DFT results

Formula	Symmetry	Case	Functional	Remark	Result	observed
AlB3N2As2	R3m	-	PBEsol	-	formation enthalpy -0.3 eV atom⁻¹	-
NaSH	Pbcm	-	PBEsol	doubtful	reciprocal of the direction-averaged inverse hole effective mass 0.775 m0	-
PtHg2	P4/mmm	under uniaxial strain of +1.5% in the [110] direction	r²SCAN	-	average lateral strain -0.628 %	-
ordered Hf0.5Ti0.5S2	P2/m	at 4 GPa	PBE+D3(BJ)	-	maximum first-shell bond length around titanium 2.416 Å; volume change -7.615 %	-
CsAsF6	R-3	-	PET-OMAD-S (machine-learned potential)	-	lowest zone-centre optic mode frequency (negative when imaginary) 55.39 cm⁻¹	-
ZrPtS4	P2/m	+3% [010] uniaxial strain, lateral dimensions fixed	LDA	-	calculated band gap 0.4 eV	-
BeGa2O4	P21/m	+3.6% biaxial strain in the (001) plane	PBE	-	strain energy per atom 18.85 meV per atom; half-trace of the in-plane stress tensor (compression negative) 7.051 GPa	-
Li2CaSi	P4/mmm	P4/mmm-ordered, unlike-pair fraction 33%	MACE-MPA-0 (machine-learned potential)	-	volume 21 Å^3/atom	-
PbZnSSe	R3m	-	WC	-	CBM effective mass 0.46 m0	-
ScAlAs2	P4/mmm	-	WC	-	volume 19 Å^3/atom	-
stannite-type Cu2ZnSnS4	-	under uniaxial strain of -1.6% in the [001] direction	r²SCAN	-	a-axis length 5.436 Å; lattice constant c 10.68 Å; crystallographic density Dx 4.625 g/cm^3; mean distance to the closest neighbouring atom 2.317 Å; smallest first-neighbour distance of sulfur 2.292 Å; maximum first-shell bond length around sulfur 2.436 Å	unstrained Cu2ZnSnS4 (kesterite, I-42m): a = 5.427, c = 10.848 Å (powder, X-ray diffraction), density = 4.567 g/cm³ (powder, X-ray density, X-ray diffraction)
ordered YSc1.5Al0.5N3	C2/m	at 5 GPa	HSE06+D3(BJ)	-	calculated smallest valence-to-conduction band gap at the same k-point 2.131 eV	-
ordered CdSe0.2Te0.8	R3m	biaxially strained by -2.4% in the (0001) plane	PET-OMat-S (machine-learned potential)	-	strain energy per atom 8.810 meV per atom; half-trace of the in-plane stress tensor (compression negative) -1.688 GPa	-
Mg3S2Se	P-6m2	-	PBEsol	-	crystallographic density Dx 3.218 g/cm^3; mean distance to the closest neighbouring atom 2.624 Å; a-axis length 3.693 Å; lattice constant c 9.438 Å; mean Mg-site bond distance (CN = 6) 2.650 Å	-
ordered In0.5Ga0.25Al0.25As	Pm	-	PBEsol	-	crystallographic density Dx 5.130 g/cm^3; mean distance to the closest neighbouring atom 2.498 Å; a-axis length 6.819 Å; unit-cell parameter b 4.139 Å; lattice constant c 7.181 Å; interaxial angle β in the conventional cell 90.02 °	-
Os2Ge3	P-4c2	-	r²SCAN	-	formation enthalpy -0.1 eV atom⁻¹	-
Ba3ZrTi2O9	P4mm	-	PBEsol	-	calculated band gap 1.8 eV	-
B11 TiCu	-	-	PBEsol	-	volume 14 Å^3/atom	volume = 14.22 Å³/atom (diffraction)
FeCo3PdNi3	P-4m2	-	WC	-	density of states N(E) averaged over approximately EF ± 0.2 eV 1.118 states/eV per atom; spin polarization ratio near the Fermi energy -67.30 %; largest single-site spin moment (m_max) 2.568 μ_B	-
cubic perovskite LaTiO3	-	biaxially strained by -2.4% in the (001) plane	r²SCAN+rVV10	doubtful	strain energy per atom 16.93 meV per atom	-
SnPbSSe	-	sheet	LAK	doubtful	electron affinity (EA) 2.2 eV	-
ZrGeO4	I-4m2	+3% biaxial strain in the (110) plane	HSEsol	-	calculated band gap 4.6 eV	-
Dy2FeIr2Cu4	R-3m	-	PBE	-	formation enthalpy -0.3 eV atom⁻¹	-
HgCuAl2O4	P-6m2	-	PBE	-	crystallographic density Dx 6.864 g/cm^3; mean distance to the closest neighbouring atom 1.957 Å; a-axis length 2.903 Å; lattice constant c 12.66 Å; mean Hg-site bond distance (CN = 2) 2.565 Å	-
cubic SrTiO3	Pm-3m	under uniaxial strain of -1.6% in the [111] direction	PET-OMAD-S (machine-learned potential)	-	volume 12 Å^3/atom	unstrained SrTiO3 (Pm-3m): volume = 11.91 Å³/atom (diffraction)
MgGeSi	R3m	-	PET-OMAD-S (machine-learned potential)	-	G_Hill 33.91 GPa; aggregate Young's modulus Y (VRH) 85.71 GPa; C11 120.1 GPa; C12 36.93 GPa; C13 36.58 GPa; C33 89.07 GPa	-
ordered Mn3In0.5Ga0.5C	P4/mmm	biaxially strained by -1.5% in the (001) plane	PBE	-	strain along the (001) plane normal 0.849 %	-
CuAlC2O6	R-3	+1.5% equibiaxial strain in (0001), other strain components zero	revPBE	-	calculated smallest valence-to-conduction band gap at the same k-point 1.479 eV	-
CaPbCl4	P4/nmm	-	revTPSS	-	reciprocal of the direction-averaged inverse hole effective mass 1.742 m0	-
In2Al5As5Sb2	R3m	-	PBEsol	-	calculated band gap 0.0 eV	-
ordered In0.5Al0.5N	Pmn2_1	-	PET-OMAD-S+D3(BJ) (machine-learned potential)	-	volume 13 Å^3/atom	-
AlN	F-43m	-0.8% biaxial strain in the (110) plane	PBE	-	crystallographic density Dx 3.233 g/cm^3; mean distance to the closest neighbouring atom 1.895 Å; smallest first-neighbour distance of nitrogen 1.895 Å; maximum first-shell bond length around nitrogen 1.901 Å; strain along the (110) plane normal 0.393 %	unstrained AlN (point group 6mm, P63mc): density = 3.26 g/cm³